Calculated properties

Compound & Symmetry & Case & Theory & Remark & Result & experimental value \\
\hline
ordered MoSe0.5Te1.5 & Pm, No. 6 & -1% (001) biaxial strain & rev-vdW-DF2 & - & volume 24.2 Å³ per atom & - \\
ordered Sn0.5Si0.5C & P63mc, No. 186 & +1.5% strain along the [11-20] axis, no transverse cell relaxation & LDA & - & theoretical band gap 1.45 eV & - \\
YSc2F9 & Cmmm & - & HSE03 & - & theoretical band gap 8.59 eV & - \\
HgZnSSe & R3m, No. 160 & - & Stillinger-Weber (force field) & - & lowest optical phonon at the zone centre (negative if imaginary) 22.18 cm⁻¹ & - \\
lead titanium tin oxide Pb2TiSnO6 & P4/mmm, No. 123 & - & HSE06 & - & theoretical smallest direct gap 3.075 eV & - \\
cubic BaTiO3 & - & - & PW91+U & - & mean electron effective mass 0.66 electron masses & BaTiO3 (phase not stated): electron mass 10 m_e (smallest effective mass, slightly oxygen-deficient) \\
indium gallium selenide InGaSe3 & - & two-dimensional crystal & LDA & doubtful & electron affinity 5.88 eV & - \\
eskolaite (Cr2O3) & - & -1% (0001) biaxial strain & CHGNet 0.3.0 (machine-learned potential) & - & energy relative to the unstrained cell 1.755 meV/atom; mean in-plane stress, positive in tension -2.652 GPa & - \\
Pb2SbTaO6 & Amm2, No. 38 & - & HSE06@PBE & - & theoretical band gap 1.09 eV & - \\
YbGeP2 & P3m1 & - & PET-OMat-S (machine-learned potential) & - & volume 25.3 Å³ per atom & - \\
MoSbF & P-6m2, No. 187 & - & PBE+D3(BJ) & - & net magnetic moment 0.34 μB per atom & - \\
Rb2Sn2Cl3I3 & Pmmm, No. 47 & - & PBE & - & volume 42.2 Å³ per atom & - \\
L12 CuPt3 & - & - & MS2 & - & volume 14.1 Å³ per atom & - \\
Pt-Al compound PtAl2 & Fm-3m, No. 225 & fixed PtIn2 cell & PBE & - & lowest optical phonon at the zone centre (negative if imaginary) 89.93 cm⁻¹ & - \\
MoGeSi & I4mm, No. 107 & +2.4% biaxial strain parallel to (001), zero out-of-plane strain & SCAN & - & theoretical band gap 0.00 eV & - \\
zirconium selenide ZrSe2 & P-3m1, No. 164 & - & LDA & - & elastic constant C44 13.60 GPa; Poisson's ratio (Hill average) 0.207 & - \\
Rb4PCl & P-6m2, No. 187 & fixed Cs4PCl cell & PBEsol & doubtful & density of states within about 0.2 eV of the Fermi level 0.070 states/eV per atom & - \\
tantalum lead sulfide TaPbS2 & P63/mmc, No. 194 & - & PBEsol & doubtful & density of states within about 0.2 eV of the Fermi level 0.362 states/eV per atom & - \\
CoNi2TeO6 & R3, No. 146 & +3% (0001) biaxial strain & PBE & doubtful & shortest distance from Te to its first shell of neighbours 2.031 Å; longest distance from Te to its first shell of neighbours 2.040 Å & - \\
In3GaN4 & P3m1 & -1% biaxial strain in the (0001) plane & PBE & - & lattice constant a 3.458 Å; lattice constant c 11.44 Å; density 6.589 g/cm³; mean distance to the nearest neighbour 2.089 Å; shortest distance from N to its first shell of neighbours 1.949 Å; longest distance from N to its first shell of neighbours 2.201 Å & - \\
CdHgAsBr & R3m, No. 160 & - & PBEsol & - & formation energy -0.22 eV per atom & - \\
sodium copper vanadium oxide Na3CuV3O8 & P-1, No. 2 & - & PBE+U & - & net magnetic moment 0.33 μB per atom & - \\
ordered Hg0.5Zn0.5Te & P3m1, No. 156 & - & PBEsol & without LO-TO splitting & highest zone-center phonon frequency 174 cm⁻¹ & - \\
B2 AuZn & Pm-3m & +1% biaxial strain in the (001) plane & PET-MAD-S 1.6 (machine-learned potential) & - & lowest optical phonon at the zone centre (negative if imaginary) 127.3 cm⁻¹ & - \\
BaCo2AsPO8 & R3, No. 146 & -3% (0001) biaxial strain & PET-OMat-S (machine-learned potential) & - & energy relative to the unstrained cell 14.63 meV/atom; mean in-plane stress, positive in tension -6.014 GPa & - \\
A15 Mo3Pt & - & - & MACE-MPA-0 (machine-learned potential) & - & volume 15.7 Å³ per atom & volume 15.50 Å³/atom (diffraction) \\
Pt-Cu-Al compound Pt2CuAl6 & I4/mmm, No. 139 & +0.75% (001) biaxial strain & r2SCAN+SOC & - & density of states within about 0.2 eV of the Fermi level 0.348 states/eV per atom; energy relative to the unstrained cell 1.083 meV/atom; mean in-plane stress, positive in tension 1.290 GPa & - \\
TiSiC2 & P63mc, No. 186 & - & PBEsol & - & lowest optical phonon at the zone centre (negative if imaginary) 73.00 cm⁻¹ & - \\
indium sulfide InS & Fm-3m, No. 225 & - & PBE & - & volume 22.9 Å³ per atom & InS (Pnnm): volume 23.29 Å³/atom (diffraction) \\
Mg3S2Se & I-4m2 & - & PBE+D4+U & - & lowest optical phonon at the zone centre (negative if imaginary) 81.67 cm⁻¹ & - \\
SnGeSi2O8 & Pm, No. 6 & +0.8% uniaxial deformation along [001] & PBE0@PBE & - & theoretical smallest direct gap 5.009 eV & - \\
rock-salt SnSe & Fm-3m, No. 225 & - & PW91 & - & volume 27.7 Å³ per atom & volume 27.27 Å³/atom (diffraction) \\